We ran PBE on ScCu4In3O8 [#12] (+0.8% equibiaxial strain in (001)) and found that its lattice parameter a is 11.92 Å, its unit-cell parameter b is 3.344 Å, its unit-cell parameter c is 11.46 Å, its volumetric mass density is 5.705 g cm⁻³, its mean nearest-neighbour distance is 1.949 Å and its shortest bond length from Sc to its first coordination sphere is 2.143 Å.
When CdV2Se4 [Fd-3m] is calculated with PBEsol, the volumetric mass density is 5.689 g cm⁻³, the mean nearest-neighbour distance is 2.550 Å, the lattice parameter a is 10.74 Å and the ⟨dNN⟩ (V site, 6-fold coordination) is 2.544 Å.
When SrCaSi [#62] is calculated with r2SCAN, the atomic volume is 30.4 Å³/atom. Measurements on it find a volume of 30.63 Å³/atom (diffraction).
When RbCu4Te3 [P4/mmm] is calculated with PBEsol, the atomic volume is 23.0 Å³/atom.